Calculated properties

## NaCl-type barium monoxide
DFT (r2SCAN) results
r2SCAN electronic dielectric constant: 3.89
experiment: electronic permittivity 3.83

## TlSe-type TlInS2 (I4/mcm)
DFT (r2SCAN) results
cell volume per atom: 26 Å3/atom
experiment: TlInS2 (P63/mmc): volume 23.63 Å³/atom (diffraction)